First-principles data

[HSEsol] CaMg2Se3 in #71, in the CaMg2S3 lattice: calculated smallest direct gap = 3.714 eV
[r2SCAN+D3(BJ)] SbN9 in #148: volume = 14.2 Å³ per atom
[HSE] CsTaO3 in Cmmm: calculated band gap = 3.33 eV
[HISS] B3AlSb4 in Pm: calculated band gap = 0.59 eV
[N12] Al2BAs3 in #156, +1% axial strain in the [0001] direction: volume = 19.4 Å³ per atom
[OFR2] Z phase (TaCrN): formation energy = -0.90 eV per atom
[MACE-MPA-0 (machine-learned potential)] ZrGe in P63/mmc (remark: doubtful: it relaxed to a cell whose proportions differ from the given one's by over 8%): energy relative to the Fm-3m structure = 150.8 meV/atom
[DFT-LDA] hexagonal diamond elemental silicon, under biaxial strain of -2% in the (11-20) plane (remark: without LO-TO splitting): highest zone-center phonon = 520 cm⁻¹; vs lab value: unstrained Si (4-layer polytype, P63/mmc): highest zone-centre phonon 516 cm⁻¹ (powder, Raman at room temperature)